VReS2Te2 [P-6m2], +2% (0001) biaxial strain | PBE+D3(BJ) | perpendicular strain ε$_⊥$ along the (0001) normal -1.067 %
yttrium tantalate (YTaO$_4$) [P$\bar{4}$m2], external pressure of 2 GPa | DFT-r2SCAN | V/N 11.3 Å³/atom [expt.: YTaO4 (P2/c) at ambient pressure: volume 12.21 Å³/atom (diffraction)]
TlGe$_3$VO$_9$ [P$\bar{6}$c2] | DFT-r2SCAN | highest spin moment of any atom 0.000 μ_B
C [Fd-3m] | DFT-PBEsol | B$_0$ 451 GPa [expt.: bulk modulus 460 GPa (diamond)]
WMoS4 [P-6m2], -1% biaxial strain in the (0001) plane | PBE+D3(BJ) | unit-cell parameter a 3.120 Å | lattice constant c 12.14 Å | ρ 6.623 g/cm³ | ⟨d$_{NN}$⟩ 2.397 Å | minimum distance from Mo to its nearest neighbors 2.393 Å | maximum first-shell bond length around molybdenum 2.393 Å
Ni$_2$FeSi [Fm$\bar{3}$m], at the lattice parameters of Ru$_2$FeSi | DFT-PBE | net magnetic moment μ 0.84 Bohr magnetons per atom
Co$_2$PtNi [C2/m], ε$_{biax}$ = +2.4% in the (001) plane | DFT-PBEsol | unit-cell parameter a 8.638 Å | b 2.655 Å | lattice constant c 4.287 Å | ρ 12.85 g/cm³ | ⟨d$_{NN}$⟩ 2.484 Å | minimum distance from Co to its nearest neighbors 2.446 Å
LaBi$_3$ [Pm$\bar{3}$m] | r²SCAN+D3(BJ) | electronic DOS in a window of about ±0.2 eV centered on the Fermi energy 0.518 states/eV per atom
AlTaO4 [I-4m2] | DFT-PBE | unit-cell parameter a 3.838 Å | lattice constant c 9.586 Å | ρ 6.394 g/cm³ | ⟨d$_{NN}$⟩ 1.951 Å | minimum distance from O to its nearest neighbors 1.938 Å | maximum first-shell bond length around oxygen 2.007 Å [expt.: AlTaO4 (alumotantite, Pbcn): density 7.47 g/cm³]
Mg$_3$Cd$_5$O$_8$ [Pm], at the lattice parameters of Mg$_3$Zn$_5$O$_8$ | DFT-PBEsol | ⟨d$_{NN}$⟩ 1.947 Å | avg. NN distance at the Cd site (4 neighbors) 2.093 Å
W$_2$GeSi$_3$ [Imma], external pressure of 6 GPa | SCAN | electronic DOS in a window of about ±0.4 eV centered on the Fermi energy 0.126 states/eV per atom
Ge$_2$SeTe [P4/mmm], external pressure of 1.5 GPa | DFT-PBEsol | V/N 23.0 Å³/atom
K$_2$AuInI$_6$ [P4/mmm] | PET-OMat-S (machine-learned potential) | V/N 42.1 Å³/atom
CdPbO$_2$ [P4mm] | DFT-PBE | calculated min. direct gap 1.692 eV
Zn$_2$SSe [P3m1], ε$_{biax}$ = +3% in the (0001) plane | DFT-PBEsol | calculated min. direct gap 1.352 eV
lutetium monosulfide (LuS) [P6$_3$/mmc] | DFT-PBEsol | calculated VBM–CBM gap 0.00 eV
ferroelectric LiTaO3 [R3c], +0.75% uniaxial strain along [11-20] | DFT-r2SCAN | electron effective mass m* 1.09 m₀
rutile magnesium fluoride [P4$_2$/mnm], external pressure of 7.5 GPa | HSE06@PBE | calculated VBM–CBM gap 9.87 eV [expt.: MgF2 (P42/mnm) at ambient pressure: optical gap 11.8 eV (single crystal, approximate one-photon absorption edge)]
Zn$_2$SeTe [P3m1] | DFT-PBEsol | electron effective mass m* 0.07 m₀
CsRbI$_8$ [Pc], ε$_{biax}$ = +1% in the (001) plane | PET-MAD-S 1.6 (machine-learned potential) | V/N 47.7 Å³/atom
Al$_3$AsSb$_2$ [Imm2], ε$_{biax}$ = +0.8% in the (001) plane | DFT (LDA) | V/N 26.7 Å³/atom
RuRhCo$_2$Al$_4$ [Pmm2], +0.8% [010] uniaxial strain | DFT-PBEsol | calculated VBM–CBM gap 0.00 eV
Bi2TiAlO6 [I4/m], at 3 GPa | DFT-PBEsol | calculated VBM–CBM gap 0.00 eV
ZrAl2Ge [Pmm2] | DFT-PBE | ρ 4.974 g/cm³ | ⟨d$_{NN}$⟩ 2.825 Å | unit-cell parameter a 2.977 Å | b 5.012 Å | lattice constant c 4.874 Å | avg. NN distance at the Ge site (12 neighbors) 2.951 Å
Sr$_2$ZrSnO$_6$ [I4/m], ε$_{biax}$ = +1.5% in the (001) plane | DFT-r2SCAN | electron effective mass m* 0.52 m₀
yttrium orthoaluminate (YAlO$_3$) [Imma] | HSE06@PBE | calculated min. direct gap 6.296 eV
K$_2$OsCl$_5$Br [I4mm] | DFT-HSE06 | highest spin moment of any atom 1.577 μ_B
PtPdSi [F$\bar{4}$3m], ε$_{biax}$ = +3% in the (001) plane | BLYP (remark: doubtful) | strain energy E$_s$ 11.74 meV atom⁻¹
MoSeTe [R3m] | PBE+D3(BJ) | unit-cell parameter a 3.390 Å | lattice constant c 19.68 Å | ρ 7.697 g/cm³ | ⟨d$_{NN}$⟩ 2.594 Å | minimum distance from Te to its nearest neighbors 2.704 Å | maximum first-shell bond length around tellurium 2.704 Å
LaPdCu$_4$ [R3m], external pressure of 6 GPa | DFT-PBEsol | relative volume variation -4.622 %
Li$_2$Ca$_2$Mg$_2$O$_5$ [P$\bar{3}$m1] | DFT-PBE | V/N 10.9 Å³/atom
In2SeS [P21/m] | PBE+D3(BJ) (remark: without LO-TO splitting) | highest optical phonon frequency at Γ 284 cm-1